First-principles data

HSE predicts that GeMo2SiSb2 (space group P-4m2) has a volume of 17.5 Å³ per atom. LDA gives LiYPtSn (space group No. 216) a volume of 17.9 Å³ per atom. PET-OMat-S (machine-learned potential) gives Li2ZnSiS2Te2 (space group No. 5) a volume of 23.8 Å³ per atom. r2SCAN+D3(BJ) predicts that MgCdS2 (space group No. 166) has a volume of 23.6 Å³ per atom. HSE predicts that fluorite-type PtSn2 (space group Fm-3m) (-1.2% biaxial strain in the (110) plane) has a volume of 22.3 Å³ per atom. Measurements on unstrained PtSn2 (Fm-3m) find a volume of 22.25 Å³/atom (diffraction). LDA predicts that B2 MgLa (space group Pm-3m) has a volume of 29.8 Å³ per atom. Experimentally, it has a volume of 31.05 Å³/atom (diffraction). vdW-DF-cx gives Ga4NP2As (space group I-42m) a volume of 18.1 Å³ per atom. r2SCAN+D3(BJ)-ATM predicts that BaSrCuZn (space group No. 160) has a volume of 34.4 Å³ per atom. HISS predicts that In2GaAl2P5 (space group R3m) has a volume of 22.1 Å³ per atom. PET-OMat-S (machine-learned potential) gives Zr3Pt3GeSi2 (space group No. 44) a volume of 19.4 Å³ per atom. LDA predicts that Ti3ZnO (space group No. 194) has a volume of 12.9 Å³ per atom. GGA-PBEsol predicts that K2PtS2 (space group Immm) has a volume of 23.4 Å³ per atom. Measurements on it find a volume of 23.82 Å³/atom (diffraction).